Formula; Space group; Functional; Theoretical bandgap energy [eV]; lab value
LiMnFeF6; P321; r2SCAN+U; 2.08; -
BeV2F6; #4; r2SCAN+U; 3.17; -
La4Mg2PtGe3; Immm; PBE; 0.00; -
RbBiF4; #164; HSE06; 6.16; -
LaHfTaO6; Cm; HSE06; 4.90; -
AgYOS; #129; TASK; 2.29; -
CdCl2-type cobalt chloride; -; HSE06; 4.17; optical gap = 3.35 eV (single crystal, charge-transfer absorption edge)
CsBaYF6; #146; HSE06; 8.15; -